Simulation summary

MS2 gives the neutral V_C defect (site 2 of 3) in SiC₇ (P-42m, #111) (in-plane strain: -1% biaxial, plane: (001), cell size: 32 atoms, μ_C at the C-rich limit) (remark: doubtful: it includes the strain energy of another functional's geometry) a formation energy of 3.27 eV.
RPBE predicts that the P_C defect (next to 3 Si and 1 Ta) in TaSiC₂ (P3m1, #156) (x_P = 25%) (remark: doubtful: the average over energy may be far from the value at the Fermi level itself, and can even change the other way) has a density of states within about 0.4 eV of the Fermi level of 0.299 states/eV per atom.
DFT (LDA) gives TaMoS4 (Pmmn) (remark: doubtful) a density of states within about 0.4 eV of the Fermi level of 0.430 states/eV per atom.
PET-MAD-S 1.6 (machine-learned potential) predicts that the (010) surface of orthorhombic ZnSiN2 (Pna21) (9.5 Å film) has a surface energy of 2.15 J/m².
PBE+D3(BJ) predicts that the neutral V_Te defect in TaWS₃Te (P3m1, #156) (relative to the pure elements, supercell of 24 atoms) has a formation energy of 2.22 eV.
DFT (LDA) predicts that NiAs-type vanadium phosphide (P6₃/mmc, #194) has a density of states within about 0.2 eV of the Fermi level of 0.621 states/eV per atom.
WC gives a (0001) surface slab of Pt₂Ga₃ (approximately 10 Å thick, with In on the outermost Ga sites) a density of states within about 0.2 eV of the Fermi level of 0.346 states/eV per atom.
DFT-PBE predicts that the La_Ca defect in CaFCl (P6₃/mmc, #194) (on 1 of 8 sublattice sites) (remark: doubtful: the moment doesn't fit the electron count, so bands are partly filled on this k-mesh) has a net spin moment of the cell of 0.778 μB and a largest spin moment on one atom of 0.261 μB.
HSE06@PBE predicts that sylvite (potassium chloride) has a calculated widest gap near the Fermi level of 6.590 eV and a calculated gap between filled and empty levels of 6.590 eV. Experiment gives it a band gap of 8.4 eV (direct).
DFT-PBE gives ZnSiAsSb (R3m, #160) (remark: doubtful: it includes the strain energy of another functional's geometry) a formation energy of -0.05 eV per atom.
r2SCAN+D3(BJ) gives In (R-3m) a density of states within about 0.2 eV of the Fermi level of 0.385 states/eV per atom and a mean Fermi velocity of 15.79 10⁵ m/s.
DFT-PBE predicts that the neutral Cu_Mo defect in WMoCuAl₅ (P4/mmm, #123) (32-atom simulation cell) has a mean outward shift of the defect site's first shell of neighbours of -0.018 Å and a largest shift of a host atom of 0.093 Å.
PBE+D3(BJ) predicts that CaGeSi(11-20) surface (R3m, #160) (slab thickness = 3.9 Å) (remark: doubtful) has an electron affinity of 2.93 eV.
WC gives the (10-10) surface of δ′-NbN (P63/mmc) (7.5 Å film) a density of states within about 0.2 eV of the Fermi level of 0.472 states/eV per atom.
DFT-PBEsol predicts that the neutral V_As defect in cubic indium(III) arsenide (F-43m, #216) (32-atom simulation cell) has a mean outward shift of the defect site's first shell of neighbours of -0.307 Å and a largest shift of a host atom of 0.307 Å.
DFT-PBE predicts that ordered PbS₀.₈Te₀.₂ (C2/m, #12) has a lattice constant a of 7.489 Å, a lattice constant b of 4.324 Å and a lattice constant c of 17.84 Å.
DFT-PBE gives vanadium dioxide(R) a lattice constant a of 4.583 Å, a lattice constant c of 2.838 Å, a density of 4.620 g/cm³, a mean distance to the nearest neighbour of 1.922 Å and a shortest distance between two atoms of 1.922 Å. As measured, VO2 (P42/mnm) has a = 4.53, c = 2.869 Å (rutile, tetragonal high-temperature phase) and a density of 4.65 g/cm³ (C4 (rutile type)).
PET-OMAD-S (machine-learned potential) predicts that AuGa (Pnma) has a volume of 17.3 Å³ per atom. In the lab, it shows a volume of 17.14 Å³/atom (diffraction).
DFT-PBEsol gives the neutral V_N defect (next to 1 Ge and 2 Si) in ordered Ge₀.₅Si₂.₅N₄ (I-4, #82) (28-atom simulation cell) a net spin moment of the cell of 0.999 μB and a largest spin moment on one atom of 0.156 μB.
DFT-PBEsol predicts that corundum vanadium(III) oxide(0001) surface (slab thickness = 9.5 Å) has a mean distance to the nearest neighbour of 1.879 Å, a distance between the film's outermost nuclei of 8.307 Å and a shortest distance between two atoms of 1.771 Å.
DFT-PBEsol gives the Cd_Al defect in C15 CaAl₂ (on 1 of 32 sublattice sites) a density of states within about 0.4 eV of the Fermi level of 0.511 states/eV per atom.
DFT-PBEsol predicts that In4PAs2Sb (Pm) has a calculated gap between filled and empty levels of 0.000 eV.
DFT (LDA) gives BaZnOS (Cmcm) a volume of 18.6 Å³ per atom. When BaZnOS (Cmcm) is measured, the volume is 19.47 Å³/atom (240 K, diffraction).
DFT-PBE predicts that WRu₃O₈ (P2/m, #10) has a lattice constant a of 4.628 Å, a lattice constant b of 3.059 Å, a lattice constant c of 9.279 Å, a density of 7.773 g/cm³, a mean distance to the nearest neighbour of 1.949 Å and a β of the conventional cell of 90.55 °.